Simulation summary

| compound | space group | experimental value | method | result |
|---|---|---|---|---|
| Ca<sub>2</sub>CrTiO<sub>6</sub> | P2<sub>1</sub>/c, monoclinic | - | HSE06 | calculated minimum vertical gap between the valence and conduction bands 2.37 eV |
| PbVO<sub>3</sub>Cl | Pnma, orthorhombic | band gap 2.25 eV (powder, diffuse reflectance) | HSE06 | calculated minimum vertical gap between the valence and conduction bands 3.30 eV; calculated band gap with SOC 3.14 eV; calculated E<sub>g</sub>^dir (with SOC) 3.28 eV |
| C5H8N4O3 | P21 | - | HSE06 | calculated minimum vertical gap between the valence and conduction bands 3.95 eV; calculated band gap with SOC 3.47 eV |
| monoclinic tungsten(IV) oxide | P2<sub>1</sub>/c, monoclinic | - | HSE06 | calculated minimum vertical gap between the valence and conduction bands 0.36 eV |
| C6H4CuN5 | P-1 | - | HSE06 | calculated minimum vertical gap between the valence and conduction bands 3.07 eV; calculated band gap with SOC 3.04 eV |
| Rb2ThTe3 | C2/m | - | r2SCAN+rVV10 | calculated minimum vertical gap between the valence and conduction bands 2.39 eV; calculated band gap with SOC 2.14 eV |
| cesium platinum uranium selenide (Cs2Pt3USe6) | No. 69 | - | HSE06 | calculated minimum vertical gap between the valence and conduction bands 1.82 eV |
| GaPaBr6 | C2/m | - | HSE06 | calculated minimum vertical gap between the valence and conduction bands 2.41 eV; calculated band gap with SOC 2.17 eV; calculated E<sub>g</sub>^dir (with SOC) 2.22 eV |
| NaSr<sub>2</sub>GaP<sub>3</sub> | C2/m, monoclinic | - | HSE06 | calculated minimum vertical gap between the valence and conduction bands 0.94 eV; calculated band gap with SOC 0.94 eV |
| CuZnF<sub>5</sub> | P2<sub>1</sub>/c, monoclinic | - | HSE06 | calculated minimum vertical gap between the valence and conduction bands 3.45 eV |
| RbCaAs | P4/nmm, tetragonal | - | GW (G0W0 from r2SCAN) | calculated minimum vertical gap between the valence and conduction bands 2.76 eV; QP renormalization factor Z<sub>VBM</sub> 0.75; Z<sub>CBM</sub> 0.79; calculated band gap with SOC 2.57 eV; calculated E<sub>g</sub>^dir (with SOC) 2.70 eV |
| CuMoO3F2 | P21/m | - | HSE06 | calculated minimum vertical gap between the valence and conduction bands 4.30 eV |